Calculations on Ir1 Se3 Y1 [Pnma, #62] with HSE06+D3 (remark: without LO-TO splitting) yield an ω_max(Γ) of 268 cm⁻¹. With G0W0@r2SCAN, we obtain for C49 hafnium disilicide [Cmcm, #63] (start: r²SCAN) an excited-electron lifetime at 2 eV from one-shot GW of 15.3 fs, an electron IMFP at 2 eV (G0W0) of 8.3 nm, a G0W0 hole lifetime at 2 eV of 18.7 fs, an inelastic mean free path (IMFP) of 2 eV holes from G₀W₀ of 10.7 nm and an electron IMFP at 5 eV (G0W0) of 1.6 nm. With r2SCAN+rVV10, we obtain for sodium metathioantimonite (NaSbS2) [C2/c, #15] a calculated lowest direct bandgap of 1.66 eV. In experiments on NaSbS2 (alloy, Fm-3m), the smallest direct gap is 2.0 eV (film, optical absorption). With TASK, we obtain for As3 Cd3 Ga2 In1 S3 [Pmm2, #25] a calculated Eg^dir − Eg (TASK) of 0.00 eV. With r2SCAN, we obtain for scheelite-type sodium bismuth double tungstate [I-4, #82] a mass density of 7.61 g/cm^3, a decomposition energy (negative if stable) of -11 meV per atom and a cohesive energy of the solid of 5.66 eV atom⁻¹. With isotropic Eliashberg theory in PBEsol, we obtain for Mo4 N3 Ti1 [P21/m, #11] an isotropic Eliashberg Tc of 9.6 K. With Boltzmann equation in r2SCAN+rVV10, we obtain for S1 Si2 Te1 [P21, #4] (temperature: 300) a direction-averaged lattice contribution to the thermal conductivity at 300 K from Boltzmann transport theory at the r2SCAN level of 8.04 W/(m K), a lowest principal lattice thermal conductivity at 300 K from the phonon Boltzmann equation with r2SCAN force constants of 1.03 W/(m K), a κph anisotropy ratio (max/min, 300 K, r2SCAN-BTE) of 12.98, a ⟨Γ/ω⟩ (phonon BTE, r2SCAN, 300 K) of 0.93 % and a Wigner coherence term as a fraction of the total lattice thermal conductivity at 300 K (r2SCAN, Boltzmann transport) of 0.79 %. With r2SCAN, we obtain for Zr3BSe2 [P63/mmc] a mass density of 6.64 g/cm^3, a decomposition energy (negative if stable) of -4 meV per atom, a cohesive energy of the solid of 6.07 eV atom⁻¹ and a N(EF) of 0.31 per eV per atom. Calculations on bismuth chromite (BiCrO3) [P-1, #2] with r2SCAN+U yield a maximum on-site magnetic moment of 2.40 μ_B, a magnetic polarization J of 0.00 T and an energy of the lowest non-ferromagnetic order relative to the ferromagnetic state of -30 meV per magnetic atom. In the lab, BiCrO3 (C2/c) shows a saturation moment per atom of 0.01 μB (in a saturating field, approximate weak net moment of antiferromagnet, below 120 K). In the lab, BiCrO3 (monoclinic distorted perovskite, C2/c) shows an ordered moment of 2.55 μB (powder, for Cr, neutron diffraction). Calculations on delafossite-type copper tantalum nitride with r2SCAN yield a bulk modulus K of 220 GPa. With r2SCAN, we obtain for Cu1 Ge1 Ru4 Ta2 [P4/mmm, #123] a mass density of 13.05 g/cm^3, a decomposition energy (negative if stable) of -12 meV per atom, a cohesive energy of the solid of 6.49 eV atom⁻¹ and a N(EF) of 0.53 per eV per atom. Calculations on Ag2 Al1 In1 Te4 [Pc, #7] with HSE06 yield a calculated band gap of 1.53 eV. Calculations on NaYCd2Te2Se2 [P-3m1] with r2SCAN+rVV10 yield a magnetic moment of 0.00 Bohr magnetons per atom. With r2SCAN+D4, we obtain for a (0001) slab of Ga1 Ge1 Se1 [P-3m1, #164] a surface formation energy of 0.11 J/m². With r2SCAN, we obtain for In3GeO6 [Ia-3] an enthalpy of formation of -1.65 eV atom⁻¹. Calculations on As2 Se1 Th3 [Immm, #71] with r2SCAN+rVV10 yield a bulk modulus K of 108 GPa. Calculations on tantalum oxide triiodide (TaOI3) [P21/m, #11] with HSE06 yield a calculated band gap of 2.26 eV. Calculations on Ge1 Nb1 [Cmcm, #63] with r2SCAN yield a magnetic moment of 0.00 Bohr magnetons per atom. With PBEsol, with the gap widened to HSE06's, we obtain for GaAlSb2 [P-4m2] (carriers: electrons) an ε∞ (scissor-corrected to the HSE06 gap) of 11.8 and a static permittivity εs (HSE06-corrected band gap) of 13.0. With r2SCAN, we obtain for Be6 O8 Si1 [I-42m, #121] an enthalpy of formation of -2.93 eV atom⁻¹. Calculations on Ag2 F8 Mg1 [P4/mcc, #124] with r2SCAN yield a magnetic moment of 0.00 Bohr magnetons per atom. With r2SCAN+rVV10, we obtain for F2 H1 K1 Mg1 [P63/mmc, #194] a modulus of rigidity of 34 GPa and an E-modulus of 86 GPa. With r2SCAN, we obtain for the (102) surface of Ca2MgZn4ON4 [P21/m] a surface formation energy of 1.10 J/m². With an optimally tuned hybrid with spin-orbit coupling, we obtain for Ir1 Na1 Se2 [P63/mmc, #194] a calculated band gap of 1.33 eV. Calculations on Fe1 Ir7 [Fm-3m, #225] with phonons alone in PBEsol, with the spins held in order, at 300 K yield a phonon-limited electron mean free path at 300 K of 6.2 nm and an electron-phonon resistivity ρe-ph at T = 300 K of 11.78 μΩ cm. With HSE06, we obtain for Ba1 F6 Te1 [P21, #4] a calculated lowest direct bandgap of 6.20 eV. With Boltzmann equation in PET-MAD, on a structure that the potential relaxed and DFT didn't, we obtain for CaBe2P2O8 [P-3] (temperature: 300) an average κL at 300 K (MLIP, BTE) of 10.49 W/(m K), a lattice thermal conductivity (LTC) along the highest-LTC direction, MLFF-based BTE, 300 K of 11.59 W/(m K), a Boltzmann-transport lattice thermal conductivity κl along the poorest-conducting direction at 300 K from a machine-learned force field of 8.28 W/(m K), a κL,max/κL,min at 300 K (MLIP, BTE) of 1.40, a mean lattice contribution to the thermal conductivity at 300 K with all elements monoisotopic (Boltzmann equation, machine-learnt potential) of 10.55 W/(m K) and a mean ratio of phonon linewidth to phonon frequency at 300 K from the Boltzmann equation with MLIP force constants of 1.06 %. With r2SCAN+U+rVV10, with HSE06's ε∞, we obtain for copper(II) hexafluorotitanate (CuTiF6) [P2/c, #13] a maximum zone-center phonon frequency with LO-TO splitting of 757 cm⁻¹ and a total width of the hyperbolic bands of 344 cm⁻¹. Calculations on a (001) slab of Ac2 Be1 O4 [P21/c, #14] with r2SCAN yield a surface formation energy of 0.98 J/m². Calculations on Li3AgH4 [Pmn21] with HSE06+D3 yield an enthalpy of formation of -0.33 eV atom⁻¹. Calculations on Hg6 O24 Pb1 Sr1 Ti8 [R3, #146] with r2SCAN yield a calculated band gap of 1.74 eV. With r2SCAN, we obtain for AlHf4N5 [P3m1] a minimum plasma energy over polarizations of 1.01 eV, an ωp,mid/ωp,max (principal values) of 1, a solar-weighted absorptance of a planar surface of 25 %, a light transmittance τv of a layer of thickness 10 nm under daylight illumination of 49 %, a −ε′/ε″ (800 nm) of 0.00 and a R(800 nm) of 73 %.